compound, symmetry, case, observed, functional, remark, result
NbRu5CoAl5 intermetallic, I-4m2, at 9 GPa, -, DFT-HSE06, -, density of states within about 0.4 eV of the Fermi energy 0.315 states/eV per atom
Pb4GeSTe4, I4mm, -, -, DFT-HSE06, doubtful: it includes the strain energy of another functional's geometry, ΔH_f -0.34 eV per atom
Xe (xenon), P63/mmc, -, -, r2SCAN+D3(BJ), -, Voigt–Reuss–Hill shear modulus 1.86 GPa; modulus of elasticity (Hill average) 4.62 GPa; energy relative to fcc -0.01 meV per atom; Poisson's ratio (Voigt–Reuss–Hill average) 0.241
Sb3Al2P4As, R3m, -, -, DFT-HSE06, -, calculated energy band gap 0.00 eV
Sc4SnAsTe2, P2/m, -, -, DFT-PBEsol, -, Debye temperature (elastic) 315.7 K
RhC6N6H3, P-31m, +2.4% biaxial strain in the (0001) plane, -, GLLB-SC, doubtful, effective mass of electrons 1.96 m0
AsS2, Pa-3, -, -, rev-vdW-DF2, -, density of states within about 0.4 eV of the Fermi energy 0.706 states/eV per atom; relative total energy (C2/m phase taken as zero) 259.7 meV per atom
FeGe2 (iron digermanide), P4/mmm, spins alternating (110) planes, -, MS0, -, cell volume per atom 14.3 A^3/atom
palladium zirconium fluoride (PdZrF6), R-3, at 1.5 GPa, -, DFT-r2SCAN, -, R at 589 nm 3.555 %; 589 nm refractive index 1.465; optical constant k at λ = 589 nm 0.009; 193 nm refractive index 1.395; optical constant k at λ = 193 nm 0.208
spinel CdGa2O4, Fd-3m, at 4 GPa, -, WC, -, Voigt–Reuss–Hill shear modulus 50.98 GPa; modulus of elasticity (Hill average) 140.1 GPa; elastic stiffness coefficient c11 217.8 GPa; elastic stiffness coefficient c12 168.8 GPa; elastic stiffness coefficient c44 82.90 GPa
CrRhNi6 intermetallic, Fmmm, -, -, DFT-r2SCAN, -, density of states within about 0.2 eV of the Fermi energy 1.270 states/eV per atom; spin polarisation in the vicinity of the Fermi level -21.09 %; largest local magnetic moment (spin contribution) 2.422 Bohr magnetons
Co2Rh3Pt2 intermetallic, C2/m, -, -, DFT-HSE06, -, calculated energy band gap 0.00 eV
Cs2TlAlCl6, Fm-3m, -1.5% biaxial strain in the (111) plane, -, DFT-HSE06, -, calculated smallest direct gap 5.157 eV; orientationally averaged effective hole mass (harmonic average) 1.182 m0; strain-induced change in total energy 0.865 meV per atom; average in-plane stress (tensile positive) -0.284 GPa
C12H10P2Te2, P1, at 4 GPa, -, rVV10, -, cell volume per atom 11.0 A^3/atom
potassium iron phosphide (KFeP), P4/nmm, at 1.5 GPa, -, TPSS, -, density of states within about 0.2 eV of the Fermi energy 0.545 states/eV per atom
MnSTe, F-43m, -, -, DFT-HSE06, -, calculated energy band gap 0.36 eV
CoPt3Ni2Ta3, Imm2, -, -, PBEsol+DMFT, -, calculated energy band gap 0.00 eV
CdHg3Ge2Si2P8, C2, -, -, PET-OMAD-S (machine-learned potential), -, lowest q = 0 optical phonon frequency ν_opt (minus sign if imaginary) 31.03 cm-1
cadmium mercury zinc selenide (Cd2HgZnSe4), Imm2, -, -, DFT-HSE06, -, energy relative to the ordered Amm2 structure -1.136 meV per atom
Sn2SbTeSe3, C2, -, -, DFT-HSE06, -, density of states within about 0.4 eV of the Fermi energy 0.283 states/eV per atom
C4H12I2CuN20, P4nc, -, -, DFT (LDA), -, magnetization M 0.03 μB per atom
YZrCo2, P4/mmm, -, -, DFT-PBEsol, -, a-axis lattice constant 3.196 Å; cell length c 6.555 Å; crystal density 7.392 g/cc; mean NN distance 2.737 Å
Pd3Ag2 intermetallic, P4/mmm, "+2% biaxial strain in the (001) plane, other dimensions held", -, DFT-HSE06, -, density of states within about 0.2 eV of the Fermi energy 0.473 states/eV per atom; strain-induced change in total energy 10.25 meV per atom; average in-plane stress (tensile positive) 4.900 GPa
Mo3SSe5, Cm, +1.5% biaxial strain in the (001) plane, -, r2SCAN+D3(BJ), -, a-axis lattice constant 13.22 Å; b-axis lattice constant 3.332 Å; cell length c 9.980 Å; crystal density 6.419 g/cc; mean NN distance 2.482 Å; shortest Mo–X distance (X in the first shell) 2.392 Å
manganese cobalt germanide (MnCoGe), P63/mmc, -, "ordered moment 2.4 μB (hexagonal Ni2In-type, for Mn, NMR)", WC, -, density of states within about 0.2 eV of the Fermi energy 0.769 states/eV per atom; spin polarisation in the vicinity of the Fermi level -9.08 %; largest local magnetic moment (spin contribution) 2.497 Bohr magnetons
TiWMn intermetallic, I4mm, +1% biaxial strain in the (110) plane, -, DFT-r2SCAN, -, density of states within about 0.2 eV of the Fermi energy 0.390 states/eV per atom; mean magnitude of the group velocity on the Fermi surface 5.480 10⁵ m/s; strain-induced change in total energy 3.103 meV per atom; average in-plane stress (tensile positive) 3.627 GPa
UAs2, Pnma, +1.2% biaxial strain in the (100) plane, "unstrained UAs2 (P4/nmm): band gap 0 eV (a metal, no gap)", DFT-HSE06, -, calculated energy band gap 0.00 eV
Tl2Al3P3S3, Pmm2, -, -, DFT-r2SCAN, -, crystal density 4.298 g/cc; mean NN distance 2.346 Å; a-axis lattice constant 3.936 Å; b-axis lattice constant 12.09 Å; cell length c 5.511 Å; Tl-site bond length averaged over the 4 nearest neighbours 2.570 Å
yttrium iron oxide (YFe2O6), P-31m, -, -, SCAN+rVV10, -, magnetization M 0.56 μB per atom
Pb2MgWO6 (lead magnesium tungstate), P21/c, -, -, DFT-PBEsol, -, ΔH_f -2.00 eV per atom
CdGa2S2Se2, P1, on the lattice of MnGa2S2Se2, -, DFT-PBEsol, -, calculated smallest direct gap 1.737 eV
Y2Pt4In3 intermetallic, P-3m1, -, -, DFT-r2SCAN, -, density of states within about 0.2 eV of the Fermi energy 0.442 states/eV per atom